When PbSnO3 (Fd-3m) is measured, the band gap is 2.8 eV (powder, UV-vis diffuse reflectance). When cubic perovskite lead metastannate (space group Pm$\bar{3}$m, cubic) is calculated with PBE0, the theoretical band gap is 3.4 eV.
When Sc3In2Ga3 (space group P-6m2) (+2% uniaxial strain along [0001]) is calculated with DFT (LDA), the DOS near E$_{F}$ (about ±0.2 eV) is 0.863 states/eV per atom, the E(ε) − E(0) is 2.811 meV atom⁻¹ and the uniaxial stress σ (positive in tension) is 2.178 GPa.
When Ba$_{2}$TiSnO$_{6}$ (space group P4/mmm, tetragonal) is calculated with SevenNet-l3i5 (machine-learned potential), the ΔE$_{f}$ is -2.6 eV per atom.
When Ti (Im-3m) is measured, a = 3.307 Å (β, bcc, above 882 C) and the density is 4.32 g/cm³ (β, high-temperature phase, measurement temperature unclear). We ran DFT (PBE) on bcc titanium and found that its lattice constant a is 3.256 Å, its density is 4.605 g/cm^3, its mean nearest-neighbour distance is 2.820 Å and its shortest Ti–X distance (X any atom) is 2.820 Å.
We ran revPBE on TiTaRu$_{2}$ (space group Fm$\bar{3}$m, cubic) (pressurized to 6 GPa) and found that its average electron speed at the Fermi level is 3.457 10⁵ m/s.
We ran DFT (PBE) on RbKHgO$_{2}$ (space group I4mm, tetragonal) and found that its lowest zone-center optical phonon frequency (negative if imaginary) is 62.80 cm^-1, its average ε$_{∞}$ is 3.025, its static refractive index n(0) averaged over directions is 1.739 and its refractive index difference n$_{e}$ − n$_{o}$ is 0.231.
We ran DFT (PBEsol) on Ca$_{2}$AuGe (space group Amm2, orthorhombic) and found that its DOS near E$_{F}$ (about ±0.2 eV) is 0.630 states/eV per atom and its average electron speed at the Fermi level is 3.709 10⁵ m/s.
We ran SevenNet-0 (machine-learned potential) on Mn$_{3}$SeTe$_{2}$ (space group Imm2, orthorhombic) and found that its bulk modulus B$_{0}$ is 45 GPa.
We ran SevenNet-l3i5 (machine-learned potential) on Ga$_{2}$InAl$_{2}$N$_{5}$ (space group R3m, rhombohedral) (+2% equibiaxial strain in (0001), other strain components zero) and found that its E(ε) − E(0) is 12.94 meV atom⁻¹ and its average of the two in-plane principal stresses (tension taken as positive) is 10.06 GPa.
When Nb$_{2}$Se$_{5}$ (space group I4/mmm, tetragonal) (pressurized to 2 GPa) is calculated with DFT (PBE), the lattice constant a is 6.821 Å, the c is 11.47 Å, the density is 3.614 g/cm^3, the mean nearest-neighbour distance is 2.421 Å, the minimum first-shell coordination distance d$_{min}$ of Se is 2.364 Å and the largest Se–ligand distance in the first coordination shell is 2.464 Å.
We ran HSE06@PBE on a sheet of ordered WSe$_{0.5}$Te$_{1.5}$ (remark: doubtful) and found that its CBM depth below vacuum is 3.3 eV.
We ran DFT (PBEsol) on Mg4SSeTe2 (space group P-42m) and found that its average volume per atom is 28 Å3/atom.
Experimentally, TiO2 (phase not stated) has a band gap of 3.2 eV (bulk). We ran DFT (PBE) on TiO$_{2}$ (titanium dioxide) (space group Pnma, orthorhombic) and found that its theoretical band gap is 3.2 eV.
When CaMgOS (space group Pm, monoclinic) (Pm configuration, 67% heteroatomic pairs) is calculated with BLYP (remark: doubtful: the cells may differ in a second way, such as a distortion that only some of them made, so their differences needn't come from the stated change), the ΔE relative to the R3m configuration is -39.10 meV atom⁻¹.
When orthorhombic nickel monosilicide (space group Pnma, orthorhombic) is calculated with DFT (PBE), the largest Ni–ligand distance in the first coordination shell is 2.702 Å.
When TlAg$_{2}$I$_{3}$ (space group Cmcm, orthorhombic) is calculated with DFT (PBEsol), the effective mass of electrons is 0.23 mₑ.